Within PBEsol, NaInTe [No. 63] is found to have a volume of 31.1 Å^3/atom. Pb3CdTe4 [R-3m] was studied in PET-OMAD-S (machine-learned potential), where its volume equals 31.7 Å^3/atom. HfSi3C4 [No. 38] was studied in sX-LDA, where its volume equals 11.3 Å^3/atom. Hf3Pb2 [P4/mbm] was studied in SevenNet-l3i5 (machine-learned potential), where its volume equals 23.3 Å^3/atom. Within PET-OMat-S (machine-learned potential), RbPbCl3 [R-3c] is found to have a volume of 35.4 Å^3/atom. AuS2Br [C2221] was studied in SCAN+rVV10, where its volume equals 25.8 Å^3/atom. Within MACE-MPA-0 (machine-learned potential), ZrMn2Cd3 [No. 123] (remark: doubtful: it relaxed to a cell whose proportions differ from the given one's by over 8%) is found to have a volume of 19.2 Å^3/atom. Pd9NiAg2 [P4/mmm] (-3% biaxial strain in the (001) plane) was studied in EAM (force field), where its volume equals 14.6 Å^3/atom. Within PET-OMat-S (machine-learned potential), Hf2TiMoN2 [No. 38] is found to have a volume of 13.9 Å^3/atom. MnFePtNi5 [Amm2] was studied in PET-OMat-S (machine-learned potential), where its volume equals 11.9 Å^3/atom. Ba2SrBr6 [No. 189] was studied in r²SCAN, where its volume equals 32.7 Å^3/atom. tungsten trisulfide [No. 221] (+0.5% uniaxial strain along [111]) was studied in LDA (remark: doubtful: the k-mesh, or the interpolation on it, may be too coarse), where its volume equals 24.7 Å^3/atom. epsilon-indium sulfide (-0.75% uniaxial strain along [0001]) was studied in PET-OMat-S (machine-learned potential), where its volume equals 22.8 Å^3/atom. In experiments on unstrained In2S3 (R-3c), the volume is 21.83 Å³/atom (diffraction). CH5NO2 [No. 7] (at 1 GPa) was studied in r²SCAN+D4, where its volume equals 8.0 Å^3/atom. Mg3Cu4Al [No. 139] was studied in PBEsol, where its volume equals 14.4 Å^3/atom. Within r²SCAN, VIr4Si5 [No. 156] is found to have a volume of 15.5 Å^3/atom.